Computed values

MgZnF4 [Cmmm] by B3LYP => calculated smallest direct gap 7.495 eV
paraelectric lithium niobate [R-3c], under biaxial strain of +1% in the (0001) plane by GGA-PBE => lattice constant a 5.274 Å, lattice constant c 13.69 Å, density 4.468 g/cm³, mean distance to the nearest neighbour 2.004 Å, shortest distance from Li to its first shell of neighbours 2.023 Å, longest distance from Li to its first shell of neighbours 2.023 Å; vs measured: unstrained LiNbO3 (R-3c): a = 5.138, c = 13.499 Å (diffraction); unstrained LiNbO3 (R3c): density 4.63 g/cm³ (single crystal)
TaSiCSn [P3m1], under an applied pressure of 10 GPa by GGA-PBEsol => density of states within about 0.4 eV of the Fermi level 0.670 states/eV per atom
TaW3C2 [P63/mmc], at 12 GPa by GGA-PBEsol => volume 12.3 Å³/atom
InGa2AlO6 [R3] by revTPSS => calculated smallest direct gap 2.815 eV
quartz-type gallium phosphate, under biaxial strain of +2.4% in the (0001) plane by DFT-LDA => strain normal to the (0001) plane -1.118 %
SnSi2 [I4/mmm] by r²SCAN => density of states within about 0.2 eV of the Fermi level 0.450 states/eV per atom, mean Fermi velocity 12.37 10⁵ m/s
GaInTe2, freestanding sheet by WC => calculated smallest direct gap 1.229 eV
In3ScN4 [Pm] by mBJ => hole mass (harmonic mean over directions) 0.559 m_e
TaNb [Pm-3m] by GGA-PBE => bulk modulus 188 GPa
GaIn2YN4 [Cm] by GGA-PBE => hole mass (harmonic mean over directions) 1.212 m_e, shear modulus (Hill average) 45.02 GPa, Young's modulus (Hill average) 120.3 GPa, Poisson's ratio (Hill average) 0.336, longitudinal speed of sound in a polycrystal 5.535 km/s
BiCsF4 [R-3m] by SevenNet-l3i5 (machine-learned potential) => elastic constant C44 18.07 GPa, Poisson's ratio (Hill average) 0.340, longitudinal speed of sound in a polycrystal 3.373 km/s, transverse speed of sound in a polycrystal 1.661 km/s, elastic Debye temperature 203.3 K
In3Ag3Au2 [Pmm2] by MACE-MPA-0 (machine-learned potential) => shear modulus (Hill average) 8.34 GPa, Young's modulus (Hill average) 24.01 GPa
tungsten by GGA-PBEsol => elastic constant C44 152.2 GPa, Drude plasma energy (mean over directions) 7.766 eV, resistivity times mean free path, ρλ (mean over directions) 7.970 10⁻¹⁶ Ω m², Poisson's ratio (Hill average) 0.293, longitudinal speed of sound in a polycrystal 5.256 km/s, transverse speed of sound in a polycrystal 2.845 km/s; vs measured: C44 160.6 GPa (bcc, 298 K), plasma energy 7 eV (infrared surface-wave interferometry), Poisson's ratio 0.28 (polycrystal, 295 K), longitudinal speed of sound 5.22 km/s (polycrystal, 295 K), transverse speed of sound 2890 m/s (298 K, annealed); W (Im-3m): product of resistivity and mean free path 10.1 10⁻¹⁶ Ω m² (film, by Fuchs' model, Fuchs-Sondheimer fit of resistivity against thickness)
GeSb2Se2Te2, sheet, +3.6% biaxial strain in its plane by GGA-PBEsol (remark: doubtful) => ionization energy 4.56 eV
Ga3As2Sb [I-4m2] by r²SCAN => calculated smallest direct gap 0.502 eV
CuSnPF [P4/mmm] by LDA (VWN) => density of states within about 0.2 eV of the Fermi level 0.156 states/eV per atom, mean Fermi velocity 11.62 10⁵ m/s
lisitsynite (KBSi2O6), under an applied pressure of 4.5 GPa by GGA-PBEsol => calculated band gap 5.72 eV
B8N7Sb [Fmm2] by GGA-PBEsol (remark: doubtful: it includes the strain energy of another functional's geometry) => formation energy -0.40 eV/atom
NaClF2 [R-3m] by GGA-PBEsol => formation energy -1.53 eV/atom
niobium nitride [I41md] by GGA-PBE (remark: doubtful) => mean electronic relative permittivity 24.41, long-wavelength refractive index (mean over directions) 4.940
HfRuPb2O6 [I4/m] by SCAN => net magnetic moment 0.20 μB/atom
B4N3P [Cm] by GGA-PBEsol => hole mass (harmonic mean over directions) 0.339 m_e
InAlPBi [R3m], under biaxial strain of -1.5% in the (0001) plane by GGA-PBEsol => volume 27.8 Å³/atom
PtSnS4 [C2/m], in the SnPtSe4 lattice by PBE+D3(BJ) => mean distance to the nearest neighbour 2.468 Å, mean distance from the S site to its 3 nearest neighbours 2.544 Å
HZO [P4/mmm] by GGA-PBEsol => lattice constant a 3.566 Å, lattice constant c 5.044 Å, density 8.638 g/cm³, mean distance to the nearest neighbour 2.180 Å
AlIn2P3 [I-4m2] by GFN1-xTB (tight binding) => volume 24.6 Å³/atom
Ge3Si3N8 [R3] by PBEsol+D3(BJ) (remark: doubtful) => hole mass (harmonic mean over directions) 1.435 m_e
MoCrN2 [Pmm2], under biaxial strain of -1% in the (001) plane by PET-OMat-S (machine-learned potential) => energy relative to the unstrained cell 3.875 meV/atom, mean in-plane stress, positive in tension -6.742 GPa
rhombohedral lanthanum aluminate, under biaxial strain of +3% in the (11-20) plane by PBE+D3(BJ) => hole mass (harmonic mean over directions) 1.335 m_e
ZrHf3C3N [Pmmm] by r²SCAN => density of states within about 0.2 eV of the Fermi level 0.162 states/eV per atom
ErLaPAs [R3m] by r²SCAN => calculated band gap 0.00 eV